Formula & Symmetry & Case & Functional & Cell volume per atom [Å³ per atom] & experiment \\
\hline
ScSiB & I41md & - & PBEsol & 12.6 & - \\
Sr₁₉V₁₂O₄₉ & P3, No. 143 & no spin & r2SCAN & 16.5 & - \\
TmZn₂ & Imma, No. 74 & - & r2SCAN & 18.8 & volume 19.50 Å³/atom (diffraction) \\
Li₄AgH₃ & R3̄m, No. 166 & - & optB86b-vdW & 10.2 & - \\
Ti₄Ru₃Cu₂ & I4/mmm, No. 139 & - & PBE & 14.2 & - \\
LiBeN & P4/nmm, No. 129 & - & rev-vdW-DF2 & 7.2 & LiBeN (P21/c): volume 8.58 Å³/atom (diffraction) \\
wurtzite GaP & P63mc & - & HSE06 & 20.4 & GaP (F-43m): volume 20.24 Å³/atom (diffraction) \\
Sr₂MgO₂Cl₂ & I4/mmm, No. 139 & - & r2SCAN+rVV10 & 17.7 & - \\
caesium sulfide (Cs₂S) & Fm3̄m, No. 225 & - & r2SCAN+rVV10 & 43.8 & Cs2S (Pnma): volume 39.93 Å³/atom (diffraction) \\
LiCa₂Pt & Fm3̄m, No. 225 & - & r2SCAN & 22.9 & - \\
Zr3InN & Cmcm & - & PBEsol & 18.1 & - \\
Lu₃AlS₆ & R3, No. 146 & - & PBEsol & 21.4 & - \\
LiRhF₄ & P2₁/c, No. 14 & - & r2SCAN & 10.9 & - \\
Li₁₉Nb₃Rh₂Te₅ & P4mm, No. 99 & - & r2SCAN & 20.8 & - \\
SrSnSeS & I4̄m2, No. 119 & - & vdW-DF3-opt2 & 27.4 & - \\
Ag2ZnSiO4 & Pc & - & r2SCAN & 13.0 & volume 12.98 Å³/atom (diffraction) \\